Computed values

compound  symmetry  system  functional  remark  result  experimental value
cubic Rb3Bi  -  (1 1 0) slab, 9.5 Å slab  GGA-PBEsol  doubtful  electron work function 2.62 eV  -
Ni2Al5  -  thin film exposing the (001) face, roughly 10 Å in thickness, outermost Al sites occupied by Ti  LDA  -  density of states N(E) averaged over approximately E_F ± 0.2 eV 0.609 states/eV per atom  -
MgIn2Po4  I-4  -  r²SCAN  -  unit-cell parameter a 6.484 angstrom; cell parameter along the c axis 12.93 angstrom  -
Th2NAsO  P3m1, trigonal  C_N defect, 1/6 substitution  HSE06  -  unit-cell parameter a 4.059 angstrom; cell parameter along the c axis 6.952 angstrom; average nearest-neighbor distance at the 4-coordinate dopant site 2.469 angstrom; relative change in mean atomic volume 0.568 %  -
RuB2  Pmmn, orthorhombic  Lu_Ru defect, 1/8 substitution  LDA  doubtful: it includes the strain energy of another functional's geometry  energy of substitution 1.74 eV  -
hexagonal GaTe  P63/mmc  Zr substituting for Ga, 1 in 16  r2SCAN+rVV10  -  calculated largest gap near E_F 0.420 eV; calculated occupied-unoccupied gap 0.000 eV  GaTe (P63/mmc): smallest direct gap 1.45 eV (film, optical transmission)
Mo2SnS6  P3m1  V substituting for Mo (site 1 of 2), 1 in 8  r2SCAN+rVV10  -  energy of substitution -0.15 eV  -
Mo2GaC  R3m, rhombohedral  (11-20) slab, 9.0 Å slab  GGA-PBEsol  -  electron work function 4.15 eV  -
Sr3In2As4  C2/m, monoclinic  V_In^{0} defect, 27-atom host supercell  HSE06  -  calculated largest gap near E_F 1.032 eV; calculated occupied-unoccupied gap 0.000 eV  -
La8AsP3Te4  R-3m  neutral La vacancy (next to 3 P and 3 Te), 32-atom cell  r²SCAN  -  density of states N(E) averaged over approximately E_F ± 0.4 eV 0.360 states/eV per atom  -
ScFeRuCP  Cmc2_1, orthorhombic  -  PET-OMat-S (machine-learned potential)  -  shear modulus (VRH average) 74.12 GPa; modulus of elasticity (Hill average) 197.8 GPa; max. Γ phonon freq. (computed cell) 954.5 1/cm; mixing enthalpy with respect to Cmcm ScFe2CP and Cmcm ScRu2CP 23.87 meV atom⁻¹; ν (Hill average) 0.335; longitudinal wave speed c_L in a polycrystal 6.866 km/s  -
Au8Cu  I4/mmm, tetragonal  (0 0 1) slab, 7.9 Å slab  r²SCAN  -  surface energy per unit area 1.13 J m⁻²  -
YCo2P2  P4/nmm, tetragonal  Zn_Co defect (4-fold site), 1/16 substitution  GGA-PBEsol  -  energy of substitution 1.14 eV  -
Ca2ZrSnN4  P2/m, monoclinic  V_Ca^{0} defect (site 1 of 2), 32-atom host supercell  r²SCAN  doubtful: the moment doesn't fit the electron count, so bands are partly filled on this k-mesh  total magnetization of the cell 1.794 Bohr magnetons; maximum local spin moment 0.292 Bohr magnetons  -
CaPdRuGe2  I-4m2  neutral Ge interstitial, 25-atom cell, from the pure elements  SevenNet-0 (machine-learned potential)  -  defect formation enthalpy ΔH_f 1.70 eV  -
Ba2RuRhGe2  P-4m2, tetragonal  -  SG4  -  density of states N(E) averaged over approximately E_F ± 0.4 eV 0.585 states/eV per atom  -